PET-OMat-S (machine-learned potential) gives ScTiCo2 [P4/mmm] a bulk modulus B of 130 GPa.
DFT-HSE06 predicts that LaCmCl6 [P-6] has a theoretical bandgap energy of 5.6 eV.
DFT-r2SCAN gives Sr2Pd2SiGe5 [Amm2] a formation enthalpy of -0.6 eV atom⁻¹.
As measured, FeAl (Pm-3m) has an ordered moment of 0 μB (for Fe). AM05 predicts that CsCl-type FeAl has a mean density of states in a window of roughly ±0.4 eV centred on EF of 1.164 states/eV per atom, a degree of spin polarisation around EF of -57.58 % and a maximum local spin moment of 0.702 μB.
DFT-PBEsol gives a film with its surfaces parallel to the (100) planes of technetium phosphide (Tc2P3) (ca. 10 Å thick) a mean density of states in a window of roughly ±0.2 eV centred on EF of 0.517 states/eV per atom.
DFT-r2SCAN gives neutral antisite Mg on the Pt sublattice (next to 4 Mg and 8 Pt) in tetragonal Mg-Pt compound MgPt2 [I4_1/amd] (calculated in a cell of 24 atoms) a mean radial displacement of the defect's first coordination shell (positive outward) of 0.022 Å and a largest host-atom relaxation distance of 0.116 Å.
HSE03 gives a Ni-on-Cu substitution in orthorhombic Ba-Cu-Ga compound BaCu2Ga5 [Immm] (1/8 substitution) a mean density of states in a window of roughly ±0.4 eV centred on EF of 0.288 states/eV per atom.
PET-OMat-S (machine-learned potential) gives a neutral Zn-site vacancy in orthorhombic manganese zinc tin selenide (MnZnSnSe4) [Imma] (28-atom host supercell, chemical potentials taken from the elemental phases) a formation enthalpy of 0.9 eV.
DFT-r2SCAN gives the (11-20) surface of MgHg3S3Se [R3m] (6.3 Å film) an EA of 4.3 eV.
DFT-PBEsol gives a W-on-Cr substitution in tetragonal Ti-Cr-Pt compound Ti2CrPt9 [P4/mmm] (1/4 substitution) a mean density of states in a window of roughly ±0.4 eV centred on EF of 0.665 states/eV per atom, a degree of spin polarisation around EF of 38.74 % and a maximum local spin moment of 3.304 μB.
DFT-PBEsol gives a neutral Ra-site vacancy in orthorhombic radium manganese nitride (RaMnN3) [Cmcm] (calculated in a cell of 30 atoms) a mean density of states in a window of roughly ±0.4 eV centred on EF of 0.406 states/eV per atom.
GAM predicts that an I-on-S substitution (site 2 of 2) in 3R-MoS2 [R3m] (1/32 substitution) (remark: doubtful: it includes the strain energy of another functional's geometry) has a substitution energy E_sub of 2.0 eV.